Computed values

SiSe₂ (P3̄m1), (0001) biaxial strain, ε = +0.75% by HSE06+D3 → electron effective mass 0.32 electron masses
CuSiSbS (R3m) by MACE-MPA-0+D3(BJ) (machine-learned potential) → bulk modulus 63 GPa
ilmenite-type LiNbO₃ (R3̄) by PBEsol+DMFT → largest lasting moment of a d shell in the paramagnet 0.053 μB, largest instantaneous moment of a d shell 1.365 μB
Pt₅CuSi (P4/mmm) by DFT-r2SCAN → formation energy -0.37 eV per atom
Ti₄InCN₂ (P6̄m2) by GFN1-xTB (tight binding) → shear modulus (Hill average) 136.7 GPa, Young's modulus (Hill average) 345.7 GPa, elastic constant C11 423.7 GPa, elastic constant C12 151.1 GPa, elastic constant C13 138.8 GPa, elastic constant C33 497.8 GPa
MoCo₇ (P6̄m2) by MACE-MPA-0 (machine-learned potential) → bulk modulus 208 GPa
MgZn₂Hg₂Te₅ (Cm) by DFT-PBEsol → formation energy -0.37 eV per atom
Zr₄VMo₅Ir₂ (Amm2), strained +3.6% in shear between [100] and [001] by vdW-DF-cx → density of states within about 0.4 eV of the Fermi level 0.841 states/eV per atom
BaPdPt₂O₆ (Cmmm) by MACE-MPA-0 (machine-learned potential) → bulk modulus 138 GPa
Cu3Ti-type Cu₃Sn by DFT-HSE06 → density of states within about 0.2 eV of the Fermi level 0.206 states/eV per atom
Sc₄SnTe₃ (Pm3̄m) by DFT-HSE06 (remark: doubtful: it includes the strain energy of another functional's geometry) → formation energy -1.15 eV per atom
PtZn₈ (I4/mmm) by PET-OMAD-S (machine-learned potential) → volume 13.9 Å³ per atom
ZnNi₃S₄ (P4̄3m) by optB88-vdW+SOC → calculated band gap 0.00 eV
CdHfF₆ (P4/mmm), (001) biaxial strain, ε = -2.25% by HLE17 → calculated band gap 0.00 eV
defect chalcopyrite MnGa₂Se₄ by DFT-HSE06 → volume 25.6 Å³ per atom; vs expt.: volume 24.76 Å³/atom (diffraction)
Ga₂Al₄N₃As₃ (P3m1), uniaxially strained by +0.8% along [11̄00] by PET-OMAD-S (machine-learned potential) → volume 16.2 Å³ per atom
Y4PdAu2Zn (R-3m) by DFT-HSE06 → density of states within about 0.2 eV of the Fermi level 0.444 states/eV per atom, shear modulus (Hill average) 35.28 GPa, Young's modulus (Hill average) 92.62 GPa, elastic constant C11 129.5 GPa, elastic constant C12 62.57 GPa, elastic constant C13 55.73 GPa
TaFeAs (P6̄2m) by DFT-r2SCAN (remark: doubtful: it relaxed to a cell whose proportions differ from the given one's by over 8%) → lowest optical phonon at the zone centre (negative if imaginary) 69.36 cm⁻¹
La₂ScFeO₆ (P6̄m2) by DFT-PBEsol → magnetic moment 0.50 μB per atom
C7H5NO5 (P-1) by M06-SX → calculated smallest direct gap 3.952 eV
Ti₃Ru₃IrPt₂Sn₃ (Imm2), uniaxially strained by +0.75% along [100] by DFT-PBEsol → volume 15.6 Å³ per atom
HfCuSi (P6₃/mmc) by SevenNet-0 (machine-learned potential) → shear modulus (Hill average) 45.13 GPa, Young's modulus (Hill average) 121.9 GPa, elastic constant C11 204.3 GPa, elastic constant C12 106.4 GPa, elastic constant C13 113.6 GPa, elastic constant C33 156.3 GPa
ordered ScTe₀.₇₅Se₀.₂₅ (Cmmm), uniaxially strained by -2.4% along [100] by DFT-r2SCAN → volume 24.1 Å³ per atom
MgSiO3 post-perovskite (Cmcm) by WC → calculated smallest direct gap 5.013 eV; vs expt.: MgSiO3 (enstatite, Pbca): band gap 8.8 eV (300 K, normal-incidence specular reflectance)
CoPdS₂ (P6̄m2) by DFT-PBEsol → bulk modulus 130 GPa
Hf₂Mn₃Fe (R3̄m) by OFR2 → density of states within about 0.2 eV of the Fermi level 0.784 states/eV per atom, spin polarisation near the Fermi level 25.35 %, largest spin moment on one atom 1.696 μB
HfZrMo2Si2 (Pmn21) by DFT-HSE06 → density of states within about 0.4 eV of the Fermi level 0.337 states/eV per atom
PdAu₄ (Immm) by DFT-r2SCAN → elastic Debye temperature 144.8 K
In₃Se₂ (R3̄m) by DFT (LDA) → density of states within about 0.2 eV of the Fermi level 0.303 states/eV per atom
ZrPd₂PtSi₄ (Pm) by DFT-r2SCAN → mean distance from the Pt site to its 6 nearest neighbours 2.470 Å
Cr₂Mn (C2/m), (010) biaxial strain, ε = +1.5% by PET-OMat-S (machine-learned potential) → volume 11.7 Å³ per atom
Na₂TcF₆ (P3̄m1) by DFT-r2SCAN (remark: doubtful: the average over energy may be far from the value at the Fermi level itself, and can even change the other way) → density of states within about 0.2 eV of the Fermi level 1.601 states/eV per atom